Computed values

δ′-Ti2N by r2SCAN → resistivity ρ at 300 K 38.0 μΩ·cm
AuCu3-type PrSn3 by r2SCAN → resistivity ρ at 300 K 30.0 μΩ·cm
ZrAgSn2 (P4/nmm, #129) by r2SCAN → resistivity ρ at 300 K 30.0 μΩ·cm
C15 EuIr2 by PBEsol → resistivity ρ at 300 K 63.0 μΩ·cm
LaMgPd2P2 (P-3m1, #164) by r2SCAN → resistivity ρ at 300 K 49.0 μΩ·cm
NbCoSi (Pnma, #62) by r2SCAN → resistivity ρ at 300 K 47.0 μΩ·cm
TmPtAl (Pnma, #62) by r2SCAN → resistivity ρ at 300 K 27.0 μΩ·cm
SrMg2Pt (Cmcm, #63) by PBEsol with spin–orbit coupling → resistivity ρ at 300 K 22.0 μΩ·cm
NbNi6Al (P4/mmm, #123) by r2SCAN → resistivity ρ at 300 K 17.0 μΩ·cm
Zr4Zn2O (C2/m) by r2SCAN → resistivity ρ at 300 K 84.0 μΩ·cm
Mn5Ge3 (P63/mcm, #193) by PBEsol → resistivity ρ at 300 K 95.0 μΩ·cm; vs measured: resistivity 245 μΩ cm (single crystal, 320 K, PPMS resistivity)
MoPt (Pmma) by PBEsol with spin–orbit coupling → resistivity ρ at 300 K 24.0 μΩ·cm
Zr5Al3C (P63/mcm, #193) by r2SCAN → resistivity ρ at 300 K 100.0 μΩ·cm
Ca5Pd2 (C2/c) by r2SCAN → resistivity ρ at 300 K 27.0 μΩ·cm
Co2FeGa (P4/mmm, #123) by PBEsol → resistivity ρ at 300 K 11.0 μΩ·cm; vs measured: Co2FeGa (Fm-3m): resistivity 20 μΩ cm (polycrystal, 295 K, DC four-terminal)
1T-SiTe2 (P-3m1, #164) by PBEsol with spin–orbit coupling → resistivity ρ at 300 K 64.0 μΩ·cm
CrB-type HfAl (Cmcm, #63) by PBEsol with spin–orbit coupling → resistivity ρ at 300 K 29.0 μΩ·cm
Y6In3O2 (I4/mmm) by r2SCAN → resistivity ρ at 300 K 75.0 μΩ·cm
B2 ScIr by r2SCAN → resistivity ρ at 300 K 3.2 μΩ·cm
Fe3AlSi2 (P4/mmm, #123) by r2SCAN → resistivity ρ at 300 K 8.5 μΩ·cm
Mg2Pt (I4/mcm, #140) by r2SCAN → resistivity ρ at 300 K 11.0 μΩ·cm
U2Ti (P6/mmm, #191) by PBEsol with spin–orbit coupling → resistivity ρ at 300 K 66.0 μΩ·cm
Pd3Te2 (R32, #155) by r2SCAN → resistivity ρ at 300 K 18.0 μΩ·cm
Ta2CrB2 (P4/mbm, #127) by r2SCAN → resistivity ρ at 300 K 35.0 μΩ·cm